With HSE06 hybrid DFT, we obtain for AlB2-type niobium diboride (P6/mmm) a density of states within about 0.4 eV of the Fermi level of 0.295 states/eV per atom. With DFT (PBEsol), we obtain for Ti2TaMoNb2C6 (C2) (-1% biaxial strain parallel to (001)) a density of states within about 0.4 eV of the Fermi level of 0.337 states/eV per atom, an energy relative to the unstrained cell of 4.183 meV/atom and a mean in-plane stress, positive in tension of -6.496 GPa. With SCAN+rVV10, we obtain for WNb2C2Si (P63/mmc) a density of states within about 0.4 eV of the Fermi level of 0.517 states/eV per atom. Calculations on Bi2Sb4As3Se3 (P-1) with DFT (PBEsol) yield a density of states within about 0.4 eV of the Fermi level of 0.456 states/eV per atom and a highest zone-centre vibration of the computed cell of 155.7 cm⁻¹. With rVV10, we obtain for YNi6P4 (P-6m2) a density of states within about 0.4 eV of the Fermi level of 0.585 states/eV per atom. Calculations on ordered Hf0.5Zr2.5As4 (I-4) with r2SCAN+SOC yield a density of states within about 0.4 eV of the Fermi level of 0.202 states/eV per atom and an energy of mixing from Hf3As4 and Zr3As4 in the I-43d structure of -0.020 meV/atom. With WC, we obtain for Al6N4PAs (P3m1) (on the lattice of Ga6N4PAs) a density of states within about 0.4 eV of the Fermi level of 0.101 states/eV per atom. Calculations on LaScN2 (Cmmm) (constrained to the YScN2 lattice) with r2SCAN meta-GGA yield a density of states within about 0.4 eV of the Fermi level of 0.132 states/eV per atom. With HISS+SOC, we obtain for Ti3C2Ge (P63/mmc) (-1.6% biaxial strain parallel to (0001)) a density of states within about 0.4 eV of the Fermi level of 0.249 states/eV per atom. Calculations on Ca3Fe2PbO9 (P-3m1) with HSE12s (remark: doubtful: it relaxed to a cell whose proportions differ from the given one's by over 8%) yield a density of states within about 0.4 eV of the Fermi level of 0.073 states/eV per atom, a spin polarisation near the Fermi level of 99.74 % and a largest spin moment on one atom of 3.808 μB. With DFT (PBEsol), we obtain for CaEuPdPtGe6 (Amm2) a density of states within about 0.4 eV of the Fermi level of 0.743 states/eV per atom, a spin polarisation near the Fermi level of 56.79 %, a shear modulus (Hill average) of 28.91 GPa, a Young's modulus (Hill average) of 78.41 GPa, a highest zone-centre vibration of the computed cell of 254.1 cm⁻¹ and a largest spin moment on one atom of 6.756 μB. With r2SCAN+D3(BJ)-ATM, we obtain for Ta4Rh3Au5 (Cm) a density of states within about 0.4 eV of the Fermi level of 0.636 states/eV per atom and an energy of mixing from TaRh2 and TaAu2 in the Cmcm structure of 21.84 meV/atom. With optB88-vdW, we obtain for In4Al2N5As (P3m1) a density of states within about 0.4 eV of the Fermi level of 0.059 states/eV per atom. With r2SCAN+D3(BJ), we obtain for PdPt2TeS4Se (P1) a density of states within about 0.4 eV of the Fermi level of 0.260 states/eV per atom, a highest zone-centre vibration of the computed cell of 331.8 cm⁻¹ and an energy of mixing from Pt3TeS4Se and Pd3TeS4Se in the R3 structure of 4.157 meV/atom. Calculations on B1 yttrium monosulfide with DFT (PBEsol) yield a density of states within about 0.4 eV of the Fermi level of 0.419 states/eV per atom, a shear modulus (Hill average) of 47.32 GPa, a Young's modulus (Hill average) of 123.3 GPa, an elastic constant C11 of 265.0 GPa, an elastic constant C12 of 23.95 GPa and an elastic constant C44 of 22.29 GPa. Experimentally, it has a shear modulus of 48.9 GPa (from the elastic constants, on a single crystal), a Young's modulus of 125.5 GPa (single crystal, isotropic average of ultrasonic single-crystal elastic constants), a C11 of 250 GPa, a C12 of 20 GPa and a C44 of 30 GPa. With r2SCAN meta-GGA, we obtain for V3Zn6Al2Ga (C2/m) (-1.5% biaxial strain in the (001) plane) a density of states within about 0.4 eV of the Fermi level of 0.321 states/eV per atom, an energy relative to the unstrained cell of 5.881 meV/atom and a mean in-plane stress, positive in tension of -4.793 GPa. Calculations on CaMgRh2C2 (Fmmm) with MS-PBEl yield a density of states within about 0.4 eV of the Fermi level of 0.345 states/eV per atom. With AM05, we obtain for LaCuZn2Ge (Fmm2) a density of states within about 0.4 eV of the Fermi level of 0.394 states/eV per atom. With r2SCAN meta-GGA, we obtain for Sr2Ni2In5Sn (C2) a density of states within about 0.4 eV of the Fermi level of 0.484 states/eV per atom and a highest zone-centre vibration of the computed cell of 220.4 cm⁻¹. With HSE06 hybrid DFT, we obtain for Zr3O (R-3c) a density of states within about 0.4 eV of the Fermi level of 0.335 states/eV per atom. Calculations on BaWO3 (Pm-3m) with MS0 yield a density of states within about 0.4 eV of the Fermi level of 0.346 states/eV per atom. With r2SCAN meta-GGA, we obtain for Ta2GaB (Cm) a density of states within about 0.4 eV of the Fermi level of 0.299 states/eV per atom. With DFT (PBEsol), we obtain for ordered Mg0.25Zn0.75ZrRh (I4mm) a density of states within about 0.4 eV of the Fermi level of 0.609 states/eV per atom. Calculations on MnSn4 (Fmmm) with DFT (PBEsol) yield a density of states within about 0.4 eV of the Fermi level of 0.595 states/eV per atom, a shear modulus (Hill average) of 31.89 GPa, a Young's modulus (Hill average) of 81.06 GPa, a largest spin moment on one atom of 2.522 μB, a Poisson's ratio (Hill average) of 0.271 and a longitudinal speed of sound in a polycrystal of 3.702 km/s.